Co$_{3}$Ru$_{7}$Nb$_{2}$ in Pm
functional: SevenNet-0 (machine-learned potential)
volume: 13.9 Å³/atom

BaNaNiF6 in C2
functional: PBEsol
volume: 15.6 Å³/atom

AlCd$_{2}$AgS$_{4}$ in Ama2
functional: SevenNet-0 (machine-learned potential)
volume: 24.1 Å³/atom

wurtzite GaAs in P63mc
functional: PBEsol
volume: 22.7 Å³/atom
experimental value: GaAs (F-43m): volume 22.59 Å³/atom (diffraction)

In3AlNAs3 in P3m1, -1.2% biaxial strain in the (0001) plane
functional: vdW-DF
volume: 25.6 Å³/atom

Cd6S2SeTe3 in C2/m
functional: PBEsol
volume: 23.6 Å³/atom

Se in C2/m, at 6 GPa
functional: vdW-DF2
volume: 25.2 Å³/atom
experimental value: Se (P21/c) at ambient pressure: volume 28.47 Å³/atom (173 K, diffraction)

ZnHg$_{2}$CdTe$_{4}$ in I$\bar{4}$, -1.6% biaxial strain in the (001) plane
functional: r2SCAN
volume: 33.2 Å³/atom